Compound & Space group & System & Functional & Remark & Result & experimental value \\
\hline
CaMgTi4O8 & Amm2 & - & MACE-MPA-0 (machine-learned potential) & - & isotropic aggregate V$_S$ 4.029 km s⁻¹; Debye characteristic temperature from elastic data 613.2 K & - \\
PbBi2TiO6 & R3 & neutral Li interstitial, 30-atom cell & PBE & - & total magnetic moment per cell 0.999 Bohr magnetons; highest spin magnetic moment among all atomic sites 0.117 Bohr magnetons & - \\
pyrite ferrous disulfide & Pa$\bar{3}$ & - & PBE & - & a-axis length 5.405 Å & a = 5.405 Å (pyrite) \\
TaNbAsP(010) surface & Imm2 & 3.4 Å film & PBEsol & - & electron affinity (EA) 4.82 eV & - \\
Mg2Cd2STe3 & Pmm2 & In substituting for Cd (next to 4 Te), 1 in 8 & LDA & doubtful & total magnetic moment per cell 0.499 Bohr magnetons; highest spin magnetic moment among all atomic sites 0.130 Bohr magnetons & - \\
Ga$_4$TeSe$_2$S & P3m1 & neutral gallium-on-sulfur antisite defect, 32-atom cell & LDA & - & computed E$_{LUMO}$ − E$_{HOMO}$ 0.000 eV & - \\
orthorhombic nickel monosilicide(100) surface & Pnma & 7.7 Å film & PBE & - & density of states within about 0.2 eV of the Fermi energy 0.554 states/eV per atom & - \\
W$_3$ZrS$_8$ & P$\bar{6}$m2 & chlorine substituting for sulfur (site 1 of 4), 1 in 24 & MACE-MPA-0 (machine-learned potential) & doubtful: it includes the strain energy of another functional's geometry & substitutional energy 0.64 eV & - \\
Al$_4$P$_3$As & R3m & indium substituting for aluminum (site 3 of 4), 1 in 16 & PBE0@PBE & - & computed largest energy gap near the Fermi level 2.726 eV; computed E$_{LUMO}$ − E$_{HOMO}$ 2.726 eV & - \\
Sc$_4$Ir$_7$Si$_6$ & Im$\bar{3}$m & neutral vacant iridium site (6-fold site), 34-atom cell, from the pure elements & PET-OMat-S (machine-learned potential) & - & formation energy E$_f$ 4.98 eV & - \\
MgPb3Se4 & R-3m & neutral Pb interstitial, 32-atom cell, from the pure elements & rSCAN & doubtful: it includes the strain energy of another functional's geometry & formation energy E$_f$ 3.12 eV & - \\
HfZrO$_4$ (hafnium zirconate) & P2$_1$ & (100) surface, 5.0 Å film & PBEsol & - & mean NN distance 1.990 Å; film thickness t from the outermost nuclear positions 4.174 Å; minimum atomic pair distance r$_{min}$ 1.922 Å & - \\
BiSbSTe$_2$ & R3m & two-dimensional (2D) nanosheet, 1 layer & HSE06 & doubtful & electron affinity (EA) 4.80 eV & - \\
stannite copper manganese tin sulfide & - & - & revTPSS & - & density of states within about 0.4 eV of the Fermi energy 0.121 states/eV per atom; DOS spin polarization near E$_F$ 11.23 %; highest spin magnetic moment among all atomic sites 4.217 Bohr magnetons & ordered moment 4.28 μB (single crystal, for Mn, 2 K, single-crystal neutron diffraction) \\
cubic perovskite CsCdF3 & Pm-3m & - & PBEsol & - & a-axis length 4.467 Å & a = 4.465 Å (cubic perovskite) \\
TiWO5 & Cc & Nb substituting for W, 1 in 4 & PBEsol & - & a-axis length 12.53 Å; b-axis length 4.815 Å; unit-cell parameter c 5.448 Å; average distance from the impurity site to the 6 nearest atoms 1.990 Å; volume change per atom 0.434 % & - \\
Pb$_2$SnSe$_2$Te(010) surface & Imm2 & 6.2 Å film & PBEsol & - & surface energy per unit area 0.16 J m⁻² & - \\
In$_3$GaP$_4$ & Pmm2 & lead substituting for indium (site 2 of 2), under +1.5% of biaxial strain in the (001) plane, 1 in 12 & PBEsol & - & substitutional energy 1.43 eV & - \\
Ga$_2$AlAs$_3$ & Cm & neutral arsenic-on-aluminum antisite defect, 30-atom cell, from the pure elements & PBE & doubtful: it includes the strain energy of another functional's geometry & formation energy E$_f$ 2.20 eV & - \\
Hf2SnSiO8 & I-4m2 & - & PBEsol & - & directional harmonic mean hole mass ⟨1/m$_h$*⟩⁻¹ 3.504 m_e & - \\
Sc$_2$CS(11$\bar{2}$0) surface & P3m1 & 5.7 Å film & HSE03 & - & ionization potential 3.66 eV & - \\
NbMo5 & Cmmm & (010) surface, 20.0 Å film & LDA & - & surface energy per unit area 3.28 J m⁻² & - \\
TiSn2Se6 & R-3 & neutral Se vacancy, 36-atom cell & optB88-vdW & - & density of states within about 0.4 eV of the Fermi energy 0.379 states/eV per atom & - \\
Hg$_5$S$_3$Te$_2$ & Cm & - & rev-vdW-DF2 & - & computed E$_{LUMO}$ − E$_{HOMO}$ 0.000 eV & - \\